DFT results

SiF2O3S2 (P3_121, trigonal) by HSE06+D3(BJ) → calculated E_g 3.59 eV
Cd5HgSe3Te3 (Pm, monoclinic) by DFT-HSE06 → calculated E_g 0.76 eV
Ca2LaBiO6 (R-3) by DFT-HSE06 → calculated E_g 4.02 eV
Hf3ZrO8 (Amm2), +1% biaxial strain in the (001) plane by evGW0@r²SCAN → calculated E_g 6.21 eV
trichromium dicarbide (Cmcm, orthorhombic), +2% biaxial strain in the (001) plane by HSE12 → calculated E_g 0.00 eV; vs lab value: unstrained Cr3C2 (Pnma): band gap = 0 eV (metallic, no gap)
Sc3LaAs4Se4 (Pm, monoclinic), +2.25% biaxial strain in the (010) plane by M06 → calculated E_g 1.08 eV
Cd2MgF6 (P-31m, trigonal) by DFT-HSE06 → calculated E_g 5.80 eV
CuNCO (P2_1/m, monoclinic) by DD-PBE0 → calculated E_g 5.04 eV
ordered SnSe0.75Te0.25 (Pm, monoclinic), on the lattice of Ge4Se3Te by DFT-HSE06 → calculated E_g 0.00 eV
Y2WMoSi2C (Cm) by DFT-r2SCAN → calculated E_g 0.00 eV
ZrSi5N8 (F-43m, cubic) by HSEsol → calculated E_g 4.40 eV
C16H8F2N2Te2 (P21/c) by rVV10 → calculated E_g 0.00 eV
C28H30O2S2 (P-1, triclinic), at 3 GPa by HSE06+D3(BJ) (remark: doubtful: the cell isn't fully relaxed) → calculated E_g 1.23 eV
Be4NaAs3 (R-3m, rhombohedral) by DFT-HSE06 → calculated E_g 1.20 eV
carbon bisulfide (Pbcn, orthorhombic), at 2 GPa by HSE06+D3 → calculated E_g 3.34 eV
Ga3InP3As (R3m, rhombohedral) by M05 → calculated E_g 1.89 eV
In3BP4 (Amm2, orthorhombic), on the lattice of Ga3BP4 by SCAN → calculated E_g 0.33 eV
YAl2 (Fd-3m) by DFT-HSE06 → calculated E_g 0.00 eV; vs lab value: band gap = 0 eV (a metal, no gap)
C12H8N2O4 (P-1, triclinic) by HSE06+D3(BJ) → calculated E_g 3.35 eV
VGaF3 (Pm-3m), +2% biaxial strain in the (001) plane, other dimensions held by r²SCAN0 → calculated E_g 3.02 eV
rock salt cadmium monoxide, -0.8% biaxial strain in the (001) plane by DFT-PBEsol → calculated E_g 0.00 eV; vs lab value: unstrained CdO (Fm-3m): optical gap = 2.1 eV (mostly optical gaps, may exceed electronic gap)
CdHgSeTe (Pmm2), +3% biaxial strain in the (010) plane by DFT-HSE06 → calculated E_g 0.23 eV
Cu2CaSrF8 (I422, tetragonal) by DFT-r2SCAN → calculated E_g 2.19 eV
MgTi2O4 (Fd-3m), -1.2% uniaxial strain along [111] by GFN1-xTB (tight binding) → calculated E_g 0.00 eV
trirutile magnesium ditantalate, -4.5% biaxial strain in the (001) plane, other dimensions held by DFT-PBEsol → calculated E_g 3.20 eV; vs lab value: MgTa2O6 (P42/mnm): optical gap = 4.28 eV (at an unstated temperature, from the absorption edge in transmission, on a single crystal)
chalcopyrite copper aluminium ditelluride, -0.8% uniaxial strain along [100] by DFT-HSE06 → calculated E_g 2.22 eV; vs lab value: unstrained CuAlTe2 (chalcopyrite, I-42d): band gap = 2.06 eV (300 K)
HgZnSe2 (Cm), +1.5% uniaxial strain along [11-20] by DFT-r2SCAN → calculated E_g 0.18 eV
Ni6FeGe (P4/mmm, tetragonal), -0.8% uniaxial strain along [001] by DFT (LDA) → calculated E_g 0.00 eV
Hg3Zn2Se5 (Cm) by DFT-HSE06 → calculated E_g 0.65 eV
Fe12NiPd3 (Pm-3m) by DFT-PBEsol → calculated E_g 0.00 eV
Ni2La2O5 (C2/c, monoclinic), at 2 GPa by DFT-r2SCAN → calculated E_g 0.48 eV
SnCd2Pb2Se5 (P-1, triclinic), P-1 order with 50% unlike pairs by DFT-PBEsol → calculated E_g 0.30 eV